Measurements on CaTiO3 (Pnma) at ambient pressure find a band gap of 3.4 eV (ceramic, approximate).
Q: What does GW (G0W0 from PBE) give for cubic perovskite calcium titanium trioxide (pressurized to 1.5 GPa)?
A: The theoretical bandgap energy is 3.4 eV.

Task: estimate the PBE0 result for SnGeTe2 [R-3m].
Answer: theoretical bandgap energy 1.0 eV

Q: What does DFT-HSE06 give for TiGe2O6 [C222] (pressurized to 7.5 GPa)?
A: The theoretical bandgap energy is 6.1 eV.

Q: What does DFT-PBEsol give for FeCoPtNi [Pmmm] (+2% biaxial strain in the (001) plane, other dimensions held)?
A: The theoretical bandgap energy is 0.0 eV.

Q: What does DFT-PBE give for ordered Ta0.5Nb0.5Ru [P4/mmm] ((100) plane strained biaxially by +3%)?
A: The theoretical bandgap energy is 0.0 eV.

As measured, unstrained TiO2 (phase not stated) has a band gap of 3.05 eV (at T above 800 K).
Q: What does HSE03 give for TiO2 (titanium(IV) oxide) [P3_221] (lattice fixed to that of SnO2)?
A: The theoretical bandgap energy is 4.9 eV.

In experiments on ZnTe (P63mc), the band gap is 2.3 eV (nanostructure, micro-photoluminescence of single nanowires at room temperature).
Task: estimate the PBE+D3(BJ) result for hexagonal zinc telluride [P6_3mc] ((0001) plane strained biaxially by +1.6%).
Answer: theoretical bandgap energy 1.3 eV

Task: estimate the revPBE result for ZrTi3O8 [P-4m2] (-1.2% biaxial strain in the (110) plane).
Answer: theoretical bandgap energy 2.1 eV

Q: What does HSE06@PBE give for α-disodium disulfide [P-62m] ((0001) plane strained biaxially by +2%, remaining dimensions unchanged)?
A: The theoretical bandgap energy is 1.9 eV.

Q: What does DFT-HSE06 give for ordered Cd0.8Hg0.2Se [I-4m2]?
A: The theoretical bandgap energy is 1.1 eV.

Task: estimate the DFT-HSE06 result for ordered Ga0.2Al0.8P [I-4m2] ((001) plane strained biaxially by +0.5%).
Answer: theoretical bandgap energy 2.3 eV

When unstrained LiAl (NaTl type, Fd-3m) is measured, the band gap is 0 eV (metallic, no gap).
Task: estimate the revPBE result for β-LiAl [Fd-3m] (-1.5% biaxial strain in the (001) plane).
Answer: theoretical bandgap energy 0.0 eV

Q: What does DFT-PBEsol give for Zr3TiS4Se4 [P3m1] (remark: doubtful: the gap is so narrow that the bands may be crossed or inverted)?
A: The theoretical bandgap energy is 0.1 eV.

Q: What does DFT-r2SCAN give for Rh2Sn [Pnma] (+2% strain applied along the [010] axis)?
A: The theoretical bandgap energy is 0.0 eV.

Task: estimate the DFT-PBEsol result for SrCaTi2O6 [I-42m] ((001) plane strained biaxially by -1.5%).
Answer: theoretical bandgap energy 2.3 eV

Q: What does r2SCAN+D3(BJ) give for Ga2AlAs3 [C2221]?
A: The theoretical bandgap energy is 1.2 eV.

Task: estimate the DFT-r2SCAN result for a two-dimensional crystal of ReSeS (rhenium selenide sulfide).
Answer: theoretical bandgap energy 0.0 eV

Q: What does DFT-r2SCAN give for ordered Sn0.125Si0.875 [P-43m] (lattice fixed to that of GeSi7)?
A: The theoretical bandgap energy is 0.3 eV.

Experiment gives In0.5Al0.5P (alloy, F-43m) a smallest direct gap of 2.61 eV (film, 6e+17 carriers per cm³, p-type cladding layer in laser structure, photoreflectance).
Q: What does DFT-HSE06 give for ordered In0.5Al0.5P [P-4m2] (+1% strain applied along the [001] axis)?
A: The theoretical bandgap energy is 2.3 eV.

Q: What does DFT-PBE give for Ag6PbO5 [I4mm] (lattice fixed to that of Na6PbO5)?
A: The theoretical bandgap energy is 0.0 eV.

Task: estimate the WC result for Na3Cd [Fm-3m].
Answer: theoretical bandgap energy 0.0 eV

When In0.5Al0.5N (alloy, wurtzite, P63mc) is measured, the optical gap is 2.56 eV (film, sputtered on sapphire, degenerate n-type 10^20-10^21 cm-3, Burstein-Moss shifted).
Task: estimate the PBEsol+D3(BJ) result for ordered In0.5Al0.5N [P3m1] (+1% strain applied along the [0001] axis).
Answer: theoretical bandgap energy 0.8 eV

Task: estimate the GW (G0W0 from PBE) result for InGaAlP3 [P3m1] (+4.5% shear strain between [0001] and [11-20]).
Answer: theoretical bandgap energy 1.6 eV

Task: estimate the DFT (LDA) result for Fe3Pt2Mn3 [P-4m2] (remark: not the ground state).
Answer: theoretical bandgap energy 0.0 eV

Q: What does HSEsol give for TiGeO4 [P-42_1m] (lattice fixed to that of HfGeO4)?
A: The theoretical bandgap energy is 2.9 eV.

Task: estimate the GW (G0W0 from PBE) result for ScAlN2 [P4/mmm] (at 3 GPa).
Answer: theoretical bandgap energy 1.7 eV

Experimentally, unstrained Te (P3121) has a band gap of 0.33 eV.
Task: estimate the PBE+D3(BJ) result for trigonal tellurium [P3_121] ((0001) plane strained biaxially by -1.5%).
Answer: theoretical bandgap energy 0.0 eV

In the lab, SiC (hexagonal, P63mc) shows a band gap of 3.26 eV.
Task: estimate the DFT-PBEsol result for SiC (carborundum) [P3m1].
Answer: theoretical bandgap energy 1.6 eV

Task: estimate the GW (G0W0 from PBEsol) result for Sr2ZrTiO6 [P4/mmm].
Answer: theoretical bandgap energy 3.9 eV

Task: estimate the DFT-r2SCAN result for ordered Sn0.5Ge0.5 [R-3m] ((11-20) plane strained biaxially by -4.5%, remaining dimensions unchanged).
Answer: theoretical bandgap energy 0.0 eV

Q: What does HSE06@PBE give for Mg2Zn2STe3 [Pm] ((001) plane strained biaxially by +1.6%, remaining dimensions unchanged)?
A: The theoretical bandgap energy is 1.4 eV.

Task: estimate the WC result for Cd2MgS3 [P3m1] ((0001) plane strained biaxially by +3.6%, remaining dimensions unchanged).
Answer: theoretical bandgap energy 1.3 eV